With DD-r2SCANH, we obtain for C14H12O8S4 (P-1) a calculated minimum direct band gap of 2.774 eV.
Calculations on HfPt2SSe5 (P3m1) with LDA yield a calculated minimum direct band gap of 0.692 eV.
With TASK, we obtain for KCaSbCl6 (P312) a calculated minimum direct band gap of 4.667 eV.
Calculations on ordered In0.5Al0.5Cl3 (C2) with r²SCAN yield a calculated minimum direct band gap of 4.598 eV.
With PBEsol0, we obtain for PbCd2S3 (P3m1) a calculated minimum direct band gap of 2.938 eV.
Calculations on AgHg2GaSe3S (Cm) with HSE yield a calculated minimum direct band gap of 0.748 eV.
Calculations on ZnSnSCl2 (Cmcm) (+0.8% uniaxial deformation along [001]) with HSE yield a calculated minimum direct band gap of 3.438 eV.
With HSE, we obtain for Ca4Mg2As2BiSb (Cm) a calculated minimum direct band gap of 1.655 eV.
With GW (G0W0 from r2SCAN), we obtain for BaSb3 (P2_1/c) a calculated minimum direct band gap of 1.150 eV.
Calculations on In6AlSb7 (R3m) (+1.5% uniaxial deformation along [1-100]) with HSE yield a calculated minimum direct band gap of 0.410 eV.
With HSE06+D3, we obtain for C4O2Se4 (P21/c) (at 6 GPa) a calculated minimum direct band gap of 3.223 eV.
With HSE, we obtain for CuAgSbO3 (Pc) (lattice fixed to that of CuAgBiO3) a calculated minimum direct band gap of 2.240 eV and a hole effective mass m_h* harmonically averaged over directions of 1.924 m₀.
Experiment gives CaTaNO2 (perovskite, Pnma) an optical gap of 2.4 eV (powder, from absorption onset wavelength, diffuse reflectance). With TASK, we obtain for CaTaNO2 (P4mm) a calculated minimum direct band gap of 3.245 eV.
With ωB97X, we obtain for montroydite (HgO) (Pnma) a calculated minimum direct band gap of 7.897 eV.
With r2SCANh, we obtain for MgSbF5 (P-1) (lattice fixed to that of MgAuF5) a calculated minimum direct band gap of 3.547 eV.
Calculations on CdHg3Te4 (Amm2) with SCAN0 yield a calculated minimum direct band gap of 0.631 eV.
Calculations on Pb5S2SeTe2 (I4mm) (under biaxial strain of +1.6% in the (110) plane) with HSEsol yield a calculated minimum direct band gap of 0.952 eV.
With revPBE0, we obtain for Na2La2SbCl5 (I4/mmm) (under an applied pressure of 1 GPa) a calculated minimum direct band gap of 1.033 eV.
With HSE, we obtain for Y2ScAlN4 (C2/m) a calculated minimum direct band gap of 2.347 eV.
Calculations on TeSe3O (P1) (+4.5% uniaxial deformation along [010]) with B3PW91 yield a calculated minimum direct band gap of 2.303 eV.
Calculations on BaTiS4 (C2/c) (under biaxial strain of -2% in the (100) plane) with HSE yield a calculated minimum direct band gap of 2.485 eV.
Experimentally, Mg2GeO4 (spinel, Fd-3m) has an optical gap of 5.1 eV (film, spectroscopic ellipsometry). With HSEsol, we obtain for gamma-Mg2GeO4 a calculated minimum direct band gap of 5.350 eV and a hole effective mass m_h* harmonically averaged over directions of 0.917 m₀.
Calculations on pyrite-type GeN2 (under biaxial strain of +0.5% in the (001) plane) with HSE yield a calculated minimum direct band gap of 4.294 eV.
With LDA, we obtain for C3H5ClN2S (P21/c) a calculated minimum direct band gap of 3.985 eV.
Calculations on SnZnSeTe (P6_3mc) with HSE yield a calculated minimum direct band gap of 1.310 eV and a hole effective mass m_h* harmonically averaged over directions of 0.259 m₀.
Experiment gives ZnSe (F-43m) a band gap of 2.67 eV (300 K, direct). With HSE, we obtain for ZnSe (P-3m1) a calculated minimum direct band gap of 2.556 eV.
With HSE, we obtain for CuPt-ordered InP0.5As0.5 a calculated minimum direct band gap of 0.562 eV.
Calculations on RbCaH3 (Pm-3m) with HSE yield a calculated minimum direct band gap of 4.479 eV and a hole effective mass m_h* harmonically averaged over directions of 1.713 m₀.
With HSE06@PBE, we obtain for LiHS (Pmc2_1) a calculated minimum direct band gap of 4.556 eV.
Calculations on MgAl2Se2Te2 (C2) with HSE03 yield a calculated minimum direct band gap of 2.611 eV.
Experimentally, AgInTe2 (I-42d) at ambient pressure has a smallest direct gap of 1.12 eV (300 K, absorption). Calculations on chalcopyrite AgInTe2 (under an applied pressure of 4 GPa) with HSE12 yield a calculated minimum direct band gap of 1.455 eV.
As measured, unstrained AgInO2 (3-layer polytype, R-3m) has a smallest direct gap of 3.0 eV (powder, diffuse reflectance). With r2SCAN50, we obtain for 3R-AgInO2 (shear strain of +3.6% between the [11-20] and [0001] directions) a calculated minimum direct band gap of 5.734 eV.